With PBEsol, we obtain for RbLi2BiBrCl5 [P1] a mean electronic dielectric constant ε∞ of 3.005 and a zero-frequency electronic refractive index (directional average) of 1.734.
With PBEsol, we obtain for Al4N2PAs [R3m] a mean density of states in a window of roughly ±0.2 eV centred on EF of 0.123 states/eV per atom.
With r2SCAN, we obtain for Sr4SbAs3H4 [Cm] an enthalpy of formation of -0.8 eV/atom.
With HSE06, we obtain for BeCdSe2 [I-42d] a theoretical Eg of 2.8 eV.
With PBEsol, we obtain for MnP-type PtGe [Pnma] (-1.5% biaxial strain in the (001) plane) a lowest Γ-point phonon frequency excluding acoustic modes (imaginary reported as negative) of 56.20 cm-1.
Calculations on Ag3BiTe4 [C2/m] with HSE06 yield an enthalpy of formation of -0.1 eV/atom.
Calculations on Be3HgTe4 [P-43m] ((110) plane strained biaxially by -1.5%) with LDA (remark: doubtful) yield an ε(0) of 11.
Calculations on TiWAl [Cmcm] with PBEsol yield a volume per atom of 15 Å^3/atom.
With HSE12s, we obtain for C2CuN2S2 [P21/c] a maximum site-projected spin moment of 0.703 Bohr magnetons. Measurements on C2CuN2S2 (P-1) find an ordered moment of 0.3 μB (for Cu, at 1.4 K, by neutron diffraction, on a powder).
Calculations on CsAgHfF6 [P312] ([1-100], [11-20] shear strain component = +6.75%) with HSE06 yield a lowest Γ-point phonon frequency excluding acoustic modes (imaginary reported as negative) of 33.80 cm-1.
With PBEsol, we obtain for ZrWN [P31m] a bulk resistivity at room temperature of 33 μΩ·cm.
With PET-OMAD-S+D3(BJ) (machine-learned potential), we obtain for Ag2GaBTeSe3 [P1] an enthalpy of formation of -0.1 eV/atom.
With r2SCAN, we obtain for Ga3PAs2 [Imm2] a volume per atom of 22 Å^3/atom.
Calculations on ZnSb2Se [R3m] with r2SCAN+D3(BJ) (remark: doubtful: the gap is so narrow that the bands may be inverted) yield an electron band mass of 0.23 m_e.
Calculations on KSc2FeO6 [R-3] with PBEsol yield a ρ of 3.677 g/cm³, an average distance from each atom to its closest neighbor of 1.967 Å, a unit-cell edge length a of 5.628 Å, a unit-cell edge length c of 13.87 Å and an avg. NN distance at the Sc site (6 neighbors) of 2.109 Å.
Calculations on GaSF [R3m] (under 6 GPa) with rVV10 (remark: without LO-TO splitting) yield a top zone-centre optical mode of 601 cm-1.
Calculations on KLiWO4 (lithium potassium tungstate) [I-4] with PBEsol yield an ε(0) of 6.
Calculations on TaWS3Te [P3m1] with rVV10 yield a lowest Γ-point phonon frequency excluding acoustic modes (imaginary reported as negative) of 21.61 cm-1.
With PBEsol, we obtain for ScAgSe2 [P3m1] an enthalpy of formation of -1.1 eV/atom.
With HSE06, we obtain for Cu2As [P4/nmm] a theoretical Eg of 0.0 eV.
Calculations on AlInWO6 [P312] with HSE06 yield an enthalpy of formation of -2.1 eV/atom.
With PBEsol, we obtain for AgCu2AuSn2 [I4mm] (+3.6% shear strain between [110] and [001]) a mean density of states in a window of roughly ±0.2 eV centred on EF of 0.301 states/eV per atom, a strain energy of 1.517 meV/atom and a shear component of the stress tensor of 0.740 GPa.
With DD-RSH-CAM, we obtain for MgS (magnesium sulphide) [R3m] a theoretical Eg of 5.4 eV.
With LDA, we obtain for SnCGe2 [P-4m2] a ⟨vF⟩ of 5.788 10⁵ m/s.